Calculated properties

PBE+U predicts that RbPbFeF5 (space group No. 74) has a largest atomic spin magnetic moment of 4.210 μB. GGA-PBE gives RbCuVN2 (space group No. 115) a lattice parameter a of 3.560 Å, a cell length c of 6.517 Å, a mass density of 4.585 g/cm^3 and an average nearest-neighbor distance ⟨d_NN⟩ of 2.190 Å. r2SCAN+rVV10 gives Sb2Te2S (space group R3m) a cell volume per atom of 29.6 A^3/atom. PET-OMat-S (machine-learned potential) predicts that cubic barium metatitanate (space group No. 221) (biaxial ε_∥ = -0.75%, (110) plane) has a cell volume per atom of 13.0 A^3/atom. In experiments on unstrained BaTiO3 (Pm-3m), the volume is 13.61 Å³/atom (diffraction).